Simulation summary

[PET-MAD-S 1.6+D3(BJ) (machine-learned potential)] AsClTi (space group P3m1): minimum optical phonon frequency ω_min at the Γ point (imaginary modes negative) = 166.1 1/cm
[PBEsol] ilmenite-type GeMgO₃: volume per atom = 9.8 Å3/atom; vs expt.: volume 9.67 Å³/atom (diffraction)
[PBE] ordered Ge₂.₅Si₀.₅N₄ (space group Pm), Ga at the Ge position (site 1 of 5), substitution level 1/10 (remark: doubtful: the moment doesn't fit the electron count, so bands are partly filled on this k-mesh): total spin magnetic moment of the cell = 0.702 μB, maximum atom-resolved spin moment = 0.174 μB
[r2SCAN+rVV10] HfMoN₂O₂ (space group C2/m), (001)-oriented surface, slab thickness = 13.0 Å: calculated E_g = 1.47 eV